orthorhombic ZrAuInTe3 (Cmcm) was studied in r2SCAN, where its atomic volume equals 28.7 Å³/atom.
monoclinic ZnPtRu3 (C2/c) was studied in PET-OMAD-S (machine-learned potential), where its atomic volume equals 13.6 Å³/atom.
tetragonal MnRb2F5 (P4/mmm) was studied in HSE06 (remark: not the ground state), where its atomic volume equals 19.6 Å³/atom.
Within PBEsol, orthorhombic ordered ZrSi0.5Ge0.5 (Pmc21) is found to have an atomic volume of 17.8 Å³/atom.
Ag5Cu3 (R-3m) was studied in PET-OMat-S (machine-learned potential), where its atomic volume equals 15.7 Å³/atom.
Within PBEsol, Al5N3As2 (C2) is found to have an atomic volume of 14.3 Å³/atom.
Within HSE06, tetragonal ZrGe5N8 (I-4) is found to have an atomic volume of 11.9 Å³/atom.
orthorhombic ordered Sr0.5Ca0.5Se0.5S1.5 (Aem2) was studied in PBEsol, where its atomic volume equals 22.5 Å³/atom.
tetragonal Zn2RhTi3 (P4mm) was studied in r2SCAN, where its atomic volume equals 15.2 Å³/atom.
rhombohedral PtMo3SeS3Te4 (R3m) was studied in PET-MAD-S 1.6 (machine-learned potential), where its atomic volume equals 22.5 Å³/atom.
tetragonal Ni2CaSiAs (I4mm) was studied in PBEsol, where its atomic volume equals 15.3 Å³/atom.
Within PBEsol, HfZr5Ru4 (P4/mmm) is found to have an atomic volume of 17.8 Å³/atom.
monoclinic Cu5Pt3Ni3W (Cm) was studied in EAM (force field) (remark: doubtful: it relaxed to a cell whose proportions differ from the given one's by over 8%), where its atomic volume equals 12.3 Å³/atom.
Within PET-OMat-S (machine-learned potential), tetragonal SnNi2U2 (P4/mbm) is found to have an atomic volume of 18.6 Å³/atom.
In experiments on Si (Fd-3m), the volume is 20.02 Å³/atom (298 K, diffraction). open-framework Si (Si24) (Cmcm) was studied in PET-OMat-S (machine-learned potential), where its atomic volume equals 22.0 Å³/atom.
tetragonal Cu8Ni2RhRu (I4/mmm) was studied in PET-OMat-S (machine-learned potential), where its atomic volume equals 12.1 Å³/atom.